crystal & space group & case & theory & remark & result & observed \\
\hline
Cd2STe & R-3m & - & GGA-PBE & - & atomic volume 24.3 Å^3/atom & - \\
Al2PAs & P3m1 & - & PBEsol+D3(BJ)-ATM & - & atomic volume 21.1 Å^3/atom & - \\
HfZrMo$_4$N$_6$ & C2/m, No. 12 & - & PET-OMat-S (machine-learned potential) & - & ΔH$_f$ -0.75 eV/atom & - \\
MgNd & P4/mmm & -1% biaxial strain in the (001) plane & GGA-PBEsol & - & a-axis length 3.791 Å & - \\
RuAs4 & P21/c & - & PET-MAD-S 1.6 (machine-learned potential) & - & softest optical mode frequency at q = 0 (negative if unstable) 107.6 cm^-1 & - \\
VPtS$_4$ & P2/m, No. 10 & - & WC & - & total magnetic moment per atom 0.18 μ_B/atom & - \\
Sr$_2$BiTaO$_6$ & Pmm2, No. 25 & at the lattice parameters of Ca$_2$BiTaO$_6$ & TPSS & - & computed minimum direct energy gap 2.207 eV & - \\
TiHf$_2$C$_2$N & P3m1, No. 156 & - & DFT-LDA & - & electronic density of states near the Fermi level (within about 0.2 eV) 0.215 states/eV per atom & - \\
Al$_4$In$_4$Sb$_5$As$_3$ & P3m1, No. 156 & - & GGA-PBE & - & ΔH$_f$ -0.16 eV/atom & - \\
FeCoNi & P2/m & +0.8% uniaxial strain along [001] & WC & - & electronic density of states near the Fermi level (within about 0.2 eV) 0.837 states/eV per atom; DOS spin polarization near E$_F$ -60.69 %; largest local magnetic moment (spin contribution) 2.654 Bohr magnetons & - \\
WTe$_2$ & - & two-dimensional (2D) nanosheet, uniaxially strained by +3% along a shortest lattice vector & WC & - & hole effective mass (harmonic mean over directions) 0.402 m0 & - \\
Cu$_6$Hg$_3$As$_4$S$_{12}$ & R3, No. 146 & under uniaxial strain of +3% in the [0001] direction, other dimensions fixed & GGA-PBEsol & - & average nearest-neighbor distance ⟨d$_{NN}$⟩ 2.316 Å; minimum first-shell coordination distance d$_{min}$ of Hg 2.538 Å; maximum first-shell bond length around mercury 2.580 Å & - \\
LaYH$_6$O$_6$ & P$\bar{6}$, No. 174 & - & GGA-PBEsol & - & mass per unit volume 4.299 g cm⁻³; average nearest-neighbor distance ⟨d$_{NN}$⟩ 1.192 Å; a-axis length 6.365 Å; unit-cell parameter c 3.632 Å; average La-site bond length (6 nearest neighbors) 2.523 Å & - \\
Rb2TaNbO6 & Pmm2 & at 5 GPa & r2SCAN meta-GGA & - & maximum first-shell bond length around niobium 2.137 Å; volume change -3.957 % & - \\
CoCuAl4O8 & F-43m & - & RPBE & - & computed band gap 0.00 eV & - \\
KSb$_2$ & Fd$\bar{3}$m, No. 227 & at the lattice parameters of KBi$_2$ & MACE-MPA-0 (machine-learned potential) & - & polycrystalline longitudinal sound velocity 2.495 km s⁻¹; transverse wave speed c$_T$ in a polycrystalline solid 1.262 km s⁻¹; Debye temperature from elastic wave velocities 126.6 K & - \\
Sr$_2$InTaO$_6$ & C2/m, No. 12 & - & HSE06@PBE & - & computed minimum direct energy gap 5.636 eV & Sr2InTaO6 (P21/c): band gap 3.84 eV (powder, diffuse reflectance) \\
B2 AuCd & Pm$\bar{3}$m, No. 221 & - & LDA (VWN) & - & electronic density of states near the Fermi level (within about 0.2 eV) 0.249 states/eV per atom; ⟨v$_F$⟩ 15.32 10⁵ m/s & - \\
PdCoNi$_6$ & P4/mmm, No. 123 & - & GGA-PBEsol & - & electronic density of states near the Fermi level (within about 0.2 eV) 1.359 states/eV per atom; DOS spin polarization near E$_F$ -74.04 %; largest local magnetic moment (spin contribution) 1.812 Bohr magnetons & - \\
AgIn$_3$ & I4/mmm, No. 139 & (001) in-plane biaxial strain of -1% & DFT-LDA & - & electronic density of states near the Fermi level (within about 0.2 eV) 0.415 states/eV per atom; ⟨v$_F$⟩ 12.68 10⁵ m/s; energy difference ΔE with respect to the unstrained lattice 1.599 meV atom⁻¹; mean in-plane stress σ$_∥$ (positive = tensile) -0.907 GPa & - \\
tetragonal CaTiO$_3$ & - & (001) in-plane biaxial strain of -1% & rigid-ion Morse (force field) & - & atomic volume 11.2 Å^3/atom & unstrained CaTiO3 (I4/mcm): volume 11.76 Å³/atom (298 K, diffraction) \\
TaNbP$_2$ & P$\bar{6}$m2, No. 187 & - & PET-MAD-S 1.6 (machine-learned potential) & - & Voigt–Reuss–Hill shear modulus 114.9 GPa; Hill-averaged Young's modulus 281.1 GPa; elastic constant C$_{11}$ 261.3 GPa; elastic constant C$_{12}$ 92.34 GPa; elastic constant C$_{13}$ 120.7 GPa; elastic constant C$_{33}$ 362.4 GPa & - \\
B1 LiH & - & under uniaxial strain of -2% in the [111] direction & HSE06@PBE & - & computed minimum direct energy gap 3.972 eV & - \\
SiO2 & Pna21 & -2.25% uniaxial strain along [001] & GGA-PBE & - & atomic volume 15.1 Å^3/atom & unstrained SiO2 (P3121): volume 12.56 Å³/atom (diffraction) \\
wurtzite AlSb & - & under uniaxial strain of -1.5% in the [0001] direction & RPBE+D3 & without LO-TO splitting & highest-frequency Γ mode without LO–TO splitting 327 cm^-1 & unstrained AlSb (F-43m): highest zone-centre phonon 319 cm⁻¹ (infrared reststrahlen reflectivity) \\
GaBN$_2$ & R3m, No. 160 & - & DFT-LDA & - & hole effective mass (harmonic mean over directions) 0.596 m0; Voigt–Reuss–Hill shear modulus 141.8 GPa; Hill-averaged Young's modulus 358.8 GPa; elastic constant C$_{11}$ 404.5 GPa; elastic constant C$_{12}$ 179.3 GPa & - \\
Nb$_2$CO$_2$ & - & two-dimensional (2D) nanosheet, isotropic in-plane strain of +2% & GGA-PBEsol & - & workfunction 5.65 eV & - \\
CuI & - & sheet, +3% uniaxial strain in its plane, at right angles to a shortest lattice vector, other dimensions held & PBEsol+D3(BJ) & - & computed band gap 2.05 eV & - \\
Sr$_3$NbHf$_2$O$_9$ & P4/mmm, No. 123 & - & GGA-PBE & - & computed band gap 0.00 eV & - \\
Ti$_3$Co$_3$Ge$_2$Si & P$\bar{6}$2m, No. 189 & (0001) in-plane biaxial strain of -4.5% & GGA-PBEsol & - & atomic volume 12.4 Å^3/atom & - \\
Al2Ti & Immm & on the lattice of Al2Cu & GGA-PBE & - & electronic density of states near the Fermi level (within about 0.2 eV) 1.224 states/eV per atom; ⟨v$_F$⟩ 2.678 10⁵ m/s; free-carrier plasma energy averaged over all directions 4.877 eV; (ρλ)_avg over directions 7.720 10⁻¹⁶ Ω m² & - \\
Ga$_5$AlN$_6$ & R3, No. 146 & under uniaxial strain of -0.8% in the [0001] direction & GGA-PBE & - & a-axis length 5.555 Å; unit-cell parameter c 15.51 Å; mass per unit volume 5.524 g cm⁻³; average nearest-neighbor distance ⟨d$_{NN}$⟩ 1.937 Å; minimum first-shell coordination distance d$_{min}$ of Al 1.906 Å; maximum first-shell bond length around aluminum 1.910 Å & - \\